First-principles data

Within DFT-PBEsol, BaMnSb2 in I4/mmm (-1.5% uniaxial strain along [110]) is found to have a mean atomic volume of 28.5 Å^3/atom. As measured, unstrained BaMnSb2 (I4/mmm) has a volume of 31.22 Å³/atom (diffraction).
rhombohedral ordered Ba0.5Sr0.5HfO3 in R3m was studied in MACE-MPA-0 (machine-learned potential) (remark: doubtful), where its mean atomic volume equals 14.5 Å^3/atom.
Ru in Fm-3m was studied in optB88-vdW, where its mean atomic volume equals 13.9 Å^3/atom. Measurements on Ru (P63/mmc) find a volume of 13.57 Å³/atom (diffraction).
hexagonal GaPb3 in P6_3/mmc (+2% isotropic strain within the (0001) plane) was studied in SCAN, where its mean atomic volume equals 28.8 Å^3/atom.
Within DFT-r2SCAN, AgInI2 in I4/mcm (+2% biaxial strain in the (110) plane) is found to have a mean atomic volume of 34.7 Å^3/atom.
Within PET-OMAD-S (machine-learned potential), orthorhombic ordered Ga0.6Al0.4Sb in Imm2 is found to have a mean atomic volume of 28.8 Å^3/atom.
rhombohedral ordered LuGa0.5Al0.5O3 in R3 was studied in DFT-r2SCAN, where its mean atomic volume equals 10.6 Å^3/atom.
orthorhombic Eu3CrB7 in Cmcm was studied in PBE+U, where its mean atomic volume equals 12.7 Å^3/atom.
Within PET-MAD-S 1.6 (machine-learned potential), In2PAs in P-4m2 is found to have a mean atomic volume of 27.1 Å^3/atom.
KAlZr2O6 in Amm2 was studied in DFT-PBEsol, where its mean atomic volume equals 18.0 Å^3/atom.
Within DFT-PBE, tetragonal PrV4Mn4Co4 in I4/mmm is found to have a mean atomic volume of 13.4 Å^3/atom.
orthorhombic Fe2CoPd3Ni2 in Pmmm (+3% isotropic strain within the (100) plane) was studied in EAM (force field), where its mean atomic volume equals 12.9 Å^3/atom.